{"compound": "monoclinic ordered WSe1.5Te0.5", "space_group": "P2_1/m", "system": "2D sheet, 2 layers", "method": "PBE+D3(BJ)", "avg. NN distance r_NN [angstrom]": 2.565, "thickness between the outermost atoms [angstrom]": 10.14, "mean layer spacing [angstrom]": 6.429}
{"compound": "rhombohedral NbCrC2", "space_group": "R-3m", "system": "neutral C vacancy (V_C), 28-atom cell, from the pure elements", "method": "PET-OMat-S (machine-learned potential)", "defect formation enthalpy ΔH_f [eV]": -1.08}
{"compound": "Mg3NH3", "space_group": "Pm-3m", "method": "WC", "calculated maximum gap around the Fermi energy [eV]": 3.146, "calculated gap between the highest occupied and lowest unoccupied levels [eV]": 3.146}
{"compound": "orthorhombic GaScMgO4", "space_group": "Imma", "system": "neutral Ga vacancy (V_Ga), 28-atom cell, from the pure elements", "method": "LDA", "remark": "doubtful: it includes the strain energy of another functional's geometry", "defect formation enthalpy ΔH_f [eV]": 9.63}
{"compound": "(111)-oriented L12 Pd3La surface", "system": "7.3 Å film", "method": "r2SCAN", "calculated energy gap [eV]": 0.00, "expt.": "bulk Pd3La (Pm-3m): band gap = 0 eV (a metal, no gap)"}
{"compound": "trigonal SnCdPbTe3", "space_group": "P3m1", "system": "neutral Te vacancy (V_Te) (next to 3 Pb and 3 Sn), 24-atom cell, from the pure elements", "method": "r2SCAN", "remark": "doubtful", "defect formation enthalpy ΔH_f [eV]": 2.10}
{"compound": "CeAl3", "space_group": "Pm-3m", "method": "PBEsol+D3(BJ)", "remark": "doubtful", "density of states N(E) averaged over approximately E_F ± 0.2 eV [states/eV per atom]": 1.602, "mean Fermi velocity ⟨v_F⟩ [10⁵ m/s]": 1.946}
{"compound": "tetragonal Sc2PCl3", "space_group": "P4/mmm", "method": "PBE", "remark": "doubtful", "density of states N(E) averaged over approximately E_F ± 0.4 eV [states/eV per atom]": 0.289}
{"compound": "tetragonal sodium tetrafluoroaurate (NaAuF4)", "space_group": "I4/mcm", "system": "neutral F vacancy (V_F), 24-atom cell", "method": "LDA", "largest local magnetic moment (spin contribution) [μB]": 0.515}
{"compound": "Ti2PtNiSi2", "space_group": "Pmc21", "system": "(010) surface, 14.5 Å film", "method": "r2SCAN", "remark": "doubtful: it includes the strain energy of another functional's geometry", "surface energy [J m-2]": 2.60}
{"compound": "(110)-oriented tetragonal AlCo2Ti surface", "space_group": "P4/mmm", "system": "8.3 Å film", "method": "LDA", "calculated energy gap [eV]": 0.00}
{"compound": "tetragonal scandium orthophosphate (ScPO4)", "space_group": "I-4", "system": "substitutional Zn on the Sc site (Zn_Sc), 1 in 4", "method": "PBE", "unit cell dimension a [angstrom]": 5.538, "length of lattice vector c [angstrom]": 7.974, "mean dopant–neighbour distance over the 4 closest atoms [angstrom]": 1.932, "relative change in volume per atom [%]": -7.686}
{"compound": "(010)-oriented MnP-type nickel germanide surface", "system": "5.1 Å film", "method": "PBEsol", "surface energy [J m-2]": 1.68}
{"compound": "(11-20)-oriented trigonal AlGa2As3 surface", "space_group": "P3m1", "system": "4.1 Å film", "method": "PET-MAD-S 1.6 (machine-learned potential)", "surface energy [J m-2]": 0.60}
{"compound": "ScInAl2Zn2O8", "space_group": "Pm", "method": "SevenNet-l3i5 (machine-learned potential)", "formation enthalpy [eV/atom]": -2.38}
{"compound": "(001)-oriented MoPt2-type Pt2V surface", "system": "12.6 Å film", "method": "rev-vdW-DF2", "surface energy [J m-2]": 2.65}
{"compound": "triclinic SnHfSe3S", "space_group": "P1", "method": "MACE-MPA-0 (machine-learned potential)", "remark": "doubtful: it relaxed to a cell whose proportions differ from the given one's by over 8%", "formation enthalpy [eV/atom]": -0.73}
{"compound": "(10-10)-oriented hexagonal AlSc2 surface", "space_group": "P6_3/mmc", "system": "8.4 Å film", "method": "LDA", "density of states N(E) averaged over approximately E_F ± 0.2 eV [states/eV per atom]": 1.085}
{"compound": "tetragonal AlGaCoFe", "space_group": "P4mm", "system": "substitutional Si on the Ga site (Si_Ga), 1 in 8", "method": "PBE", "substitution energy [eV]": -0.88}
{"compound": "(010)-oriented monoclinic VTaO5 surface", "space_group": "P2_1/m", "system": "3.7 Å film", "method": "PBEsol", "calculated energy gap [eV]": 1.85}
{"compound": "trigonal Al3CuAg", "space_group": "P3m1", "system": "substitutional In on the Ag site (In_Ag), 1 in 6", "method": "PBEsol", "density of states N(E) averaged over approximately E_F ± 0.4 eV [states/eV per atom]": 0.318}
{"compound": "t-hafnium dioxide", "system": "substitutional F on the O site (F_O), under -3% of biaxial strain in the (001) plane, 25% F", "method": "PBEsol", "unit cell dimension a [angstrom]": 3.446, "mean dopant–neighbour distance over the 2 closest atoms [angstrom]": 2.232, "relative change in volume per atom [%]": 2.233}
{"compound": "(11-20)-oriented rhombohedral Sn3SiGeC3 surface", "space_group": "R3m", "system": "3.6 Å film", "method": "PBE", "work function φ [eV]": 4.29}
{"compound": "monoclinic In2Li2SeS3", "space_group": "C2", "system": "neutral Se-on-S antisite (Se_S) (site 2 of 2), 48-atom cell, from the pure elements", "method": "PBEsol", "defect formation enthalpy ΔH_f [eV]": 0.25}
{"compound": "NaBiS2", "space_group": "R-3m", "method": "HSE06", "calculated direct gap E_g,dir [eV]": 2.267, "expt.": "NaBiS2 (alloy, Fm-3m): band gap = 1.4 eV (nanostructure, optical absorption)"}
{"compound": "beta-gallium(II) sulfide", "system": "2D sheet, 2 layers", "method": "LDA", "average electron effective mass [m0]": 0.50}
{"compound": "Li4Cd2SnGeS8", "space_group": "Pm", "method": "PET-OMAD-S (machine-learned potential)", "Debye temperature from elastic constants [K]": 258.8}
{"compound": "hexagonal tantalum mononitride (TaN)", "space_group": "P-62m", "method": "PBEsol", "volume [A^3/atom]": 11.2, "expt.": "volume = 11.34 Å³/atom (diffraction)"}
{"compound": "(11-20)-oriented rhombohedral ordered Ta0.5Nb0.5C surface", "space_group": "R-3m", "system": "4.7 Å film", "method": "r2SCAN", "work function φ [eV]": 4.07}
{"compound": "Janus PtSSe", "space_group": "P3m1", "system": "2D sheet, 2 layers", "method": "PBE+D3(BJ)", "cleaving energy [J m-2]": 0.71}
{"compound": "tetragonal Al2Cu2AgNi", "space_group": "P4mm", "system": "substitutional Au on the Ni site (Au_Ni), 1 in 4", "method": "PBE", "substitution energy [eV]": 0.40}
{"compound": "ordered GeS0.5Se0.5", "system": "neutral Ge vacancy (V_Ge) (next to 2 S and 1 Se) in a sheet, 32-atom cell, from the pure elements", "method": "PET-MAD-S 1.6 (machine-learned potential)", "remark": "doubtful: it relaxed to a cell whose proportions differ from the given one's by over 8%", "defect formation enthalpy ΔH_f [eV]": 1.27}